Computed values

Compound & Space group & Case & Theory & Remark & Calculated band gap [eV] & measured \\
\hline
Nb$_2$Pd$_3$S$_8$ & Pbam, no. 55 & -1.5% biaxial strain parallel to (001) & r2SCANh & - & 1.32 & - \\
hexagonal diamond silicon & P6$_3$/mmc, no. 194 & - & HSE06 hybrid DFT & - & 1.05 & band gap 1.2 eV (4-layer polytype, optical transmission) \\
SrLi$_4$Se$_2$I$_2$ & P4/mmm, no. 123 & shear strain of +1.5% between the [001] and [100] directions & HSE06@PBE & - & 3.09 & - \\
ZrSi$_3$O$_8$ & C2/m, no. 12 & - & revTPSS & - & 3.16 & - \\
NiPdCoFe$_3$ & Amm2, no. 38 & +1.5% axial strain in the [001] direction & DFT (PBE) & - & 0.00 & - \\
In4AsN3 & P-43m & +2.25% uniaxial strain along [111], other dimensions held & r2SCANh & doubtful: the k-mesh, or the interpolation on it, may be too coarse & 0.25 & - \\
ScTaO4 & P-4m2 & - & GW (G0W0 from LDA) & - & 4.10 & - \\
cubic Ti$_2$MnO$_4$ & - & +2% axial strain in the [001] direction & DFT (PBEsol) & - & 0.00 & - \\
AlGaScN$_3$ & Imm2, no. 44 & - & DFT (PBEsol) & - & 1.58 & - \\
gray selenium (Se) & - & - & HSE06@PBE & - & 1.00 & band gap 1.8 eV (hexagonal selenium, quoted experimental value) \\
t-hafnia & - & - & HSE06@PBE & - & 6.46 & HfO2 (phase not stated): band gap 5.6 eV \\
Zr3TiO8 & Pmm2 & - & HSEsol & - & 4.27 & - \\
WMoO6 & - & sheet & PBEsol+U & - & 1.47 & - \\
antiperovskite NiFe$_3$N & - & P = 6 GPa & SCAN & - & 0.00 & - \\
B2 cesium auride & - & - & PBE+D3(BJ) & - & 0.96 & optical gap 2.6 eV (optical absorption) \\
ordered Sn$_{0.5}$Si$_{0.5}$O$_2$ & Cmmm, no. 65 & - & HSE06 hybrid DFT & - & 3.63 & - \\
Al2GaBAs4 & P-42m & +2.4% biaxial strain in the (001) plane, other dimensions held & DFT (PBEsol) & - & 0.32 & - \\
SrSbSe$_3$ & R$\bar{3}$, no. 148 & - & PBE0@PBE & - & 2.60 & - \\
CdZn2Se3 & P3m1 & - & DFT (PBE) & - & 0.68 & - \\
rock-salt sodium bromide & Fm$\bar{3}$m, no. 225 & P = 1.5 GPa & GW (G0W0 from PBE) & - & 6.81 & NaBr (Fm-3m) at ambient pressure: band gap 7.4 eV \\
AgZr$_2$ & I4/mmm, no. 139 & P = 1.5 GPa & LAK & - & 0.00 & - \\
AlGaO$_3$ & R$\bar{3}$c, no. 167 & - & HSE06@PBE & - & 4.52 & AlGaO3 (alloy, R-3c): band gap 6.45 eV (film, XPS energy-loss onset) \\
Cs$_6$OCl$_4$ & R$\bar{3}$c, no. 167 & - & PW91 & - & 2.06 & - \\
Sc3In2N5 & R-3m & +0.75% biaxial strain in the (0001) plane & HSE06 hybrid DFT & - & 2.39 & - \\